Simulation summary

[PBE] triclinic SiO2 (P-1), Ga substitutional on Si (Ga_Si) (site 1 of 2), site fraction 1/12: lattice parameter a = 5.120 Å, lattice constant b = 7.563 Å, unit cell dimension c = 7.643 Å, mean dopant-site bond length (CN = 4) = 1.826 Å, atomic volume change ΔΩ/Ω0 = 3.277 %
[MS2] tetragonal NaAgSc2Te3Se (P4/mmm): DOS within ~0.4 eV of EF = 0.265 states/eV per atom
[optB86b-vdW] Ti6Ir7Al16 (Fm-3m), Nb substituting for Ti, 1 in 6: DOS within ~0.4 eV of EF = 0.395 states/eV per atom
[r²SCAN] molybdenum iron boride (MoFe2B4), (001) film, around 12 Å in thickness (remark: doubtful): electron work function = 4.3 eV
[r²SCAN] orthorhombic platinum nickel silicide (PtNi3Si4) (Amm2), neutral O interstitial defect (O_i), 32 atoms per supercell, pure elements as reference (remark: doubtful: it includes the strain energy of another functional's geometry): E_f = -0.6 eV
[PBE+D3(BJ)] monoclinic CdSbSe3 (C2/m), sheet, layer count 1: mean nearest-neighbour distance = 2.581 Å, out-of-plane distance between the outermost atoms = 3.791 Å, lattice parameter a = 6.756 Å
[PBE] rhombohedral ordered Sn0.2Si0.8C (R3m), Ge substitutional on Si (Ge_Si) (site 4 of 4), site fraction 1/16: lattice parameter a = 3.202 Å, unit cell dimension c = 39.51 Å, mean dopant-site bond length (CN = 4) = 1.997 Å, atomic volume change ΔΩ/Ω0 = 0.744 %
[LDA] rhombohedral graphite (C) (R-3m), sheet, 2 layers (remark: doubtful): electron work function = 4.5 eV; vs measured: C (graphene, P63/mmc): work function = 4.39 eV (monolayer, threshold X-PEEM)